{"compound": "Bi3OBr7", "space_group": "P3m1", "method": "r2SCAN+rVV10", "ΔE_f [eV atom⁻¹]": -0.86}
{"compound": "Na₂CrPuSe₄", "space_group": "P2/m", "method": "r2SCAN", "total magnetic moment per atom [μB per atom]": 1.00}
{"compound": "Ba2CuO2Br", "space_group": "R-3m", "method": "r2SCAN+rVV10", "C11 [GPa]": 73.0, "C12 [GPa]": 40.6, "C13 [GPa]": 33.6, "C33 [GPa]": 69.1, "C44 [GPa]": 14.8, "C14 [GPa]": 6.1}
{"compound": "Na₂S·5H₂O", "space_group": "Cmcm", "measured": "density = 1.58 g/cm³", "method": "r2SCAN+rVV10", "shear modulus μ [GPa]": 12.4, "E-modulus [GPa]": 33.0, "negative ratio of transverse to axial strain": 0.33, "D_calc [g/cm3]": 1.66, "hydrostatic bulk modulus [GPa]": 31.3, "A_U": 0.88}
{"compound": "La₂RhAgZn", "space_group": "P2₁/m", "method": "r2SCAN", "unscreened Drude plasma frequency ħω_p [eV]": 2.77, "unscreened plasma energy (minimum over polarisation directions) [eV]": 2.20, "energy of the lowest-lying plasmon [eV]": 11.40, "Q_LSP (−ε′/ε″) at 633 nm": 0.19, "opaque-surface solar absorptance α_sol [%]": 41, "daylight transmittance of a 10 nm film [%]": 29}
{"compound": "tetragonal spinel NiCr₂O₄", "measured": "NiCr2O4 (Fddd): ordered moment = 1.49 μB (for Cr, 2 K, neutron powder diffraction), ordered moment = 1.83 μB (for Ni, 2 K, neutron powder diffraction)", "method": "HSE06", "maximum absolute local magnetic moment on Cr (atomic-sphere integration) [Bohr magnetons]": 2.47, "maximum absolute local magnetic moment on Ni (atomic-sphere integration) [Bohr magnetons]": 1.67}
{"compound": "BaLuCo₄O₇", "space_group": "Cc", "method": "HSE06", "maximum absolute local magnetic moment on Co (atomic-sphere integration) [Bohr magnetons]": 2.85, "maximum absolute local magnetic moment on O (atomic-sphere integration) [Bohr magnetons]": 0.23}
{"compound": "Fe₃Co₅", "space_group": "C2", "method": "r2SCAN", "first-neighbor distance r(Fe–Co) [Å]": 2.43, "smallest cobalt–cobalt separation d_min [Å]": 2.45}